Computed values

According to r²SCAN, a (0001)-oriented surface of hexagonal Cr3Ti2Si (P6_3/mmc) (NSP calculation) has a surface energy per unit area of 2.9 J m⁻².

At the the study of adsorption in HSE06 (starting from r²SCAN's structures) level, a (010)-oriented surface of orthorhombic Ti3HfN2 (Amm2) shows a HSE06 adsorption energy of OH of -2.89 eV, an energy of chlorine adsorption with the Heyd–Scuseria–Ernzerhof (HSE06) functional of -3.36 eV and a HSE06 adsorption energy difference E_ads(Cl) − E_ads(OH) of -0.475 eV.

According to r²SCAN+rVV10, a (122)-oriented surface of orthorhombic SnHfO3 (Amm2) has a surface energy per unit area of 1.1 J m⁻².

According to r²SCAN+rVV10, a (11-20)-oriented surface of trigonal PdK2C2 (P-3m1) has a surface energy per unit area of 0.5 J m⁻².

According to r²SCAN+rVV10, trigonal GaInTe (P3m1) has an elongation of the Wulff shape of 1.1, a degree of flatness of the equilibrium particle shape of 1, a surface area fraction of the dominant form on the equilibrium crystal shape of 44 %, an average surface energy of the equilibrium crystal shape of 0.436 J m⁻², a nanoparticle formation energy (size 5 nm) of -0.090 eV/atom and a Wulff crystal sphericity of 0.94.

According to r²SCAN+rVV10, a (111)-oriented surface of monoclinic CsSb2F7 (C2/c) has a surface energy per unit area of 0.3 J m⁻².

At the r²SCAN level, tetragonal Pt4Sr2Si2As (I-4m2) shows a magnetic moment of 0.0 μB per atom.

At the r²SCAN level, Ba2Bi (I4/mmm) shows a K_0 of 23 GPa.

According to HSE, NaNd3MnTi3O12 (P1) has a cell volume per atom of 12 Å3/atom.

According to G0W0 with spin-orbit coupling, tetragonal barium triselenide (BaSe3) (P-42_1m) has a computed band gap of 2.2 eV. Measurements on it find a band gap of 1.6 eV (powder, optical absorption edge).

According to r²SCAN, cubic RhLi (Pm-3m) has a computed band gap of 0.0 eV. In experiments on RhLi (P-6m2), the band gap is 0 eV (a metal, no gap).

At the GGA-PBEsol level, rhombohedral Zr4O (R-3) shows a K_0 of 131 GPa.